DFT results

Compound; Symmetry; Functional; Result; experiment
In3ZnBa; #107; MS1; volume 27 Å³/atom; -
SnS2; R-3m; rVV10; calculated energy band gap 1.0 eV; SnS2 (P-3m1): band gap = 2.28 eV (single crystal, XPS and inverse photoemission)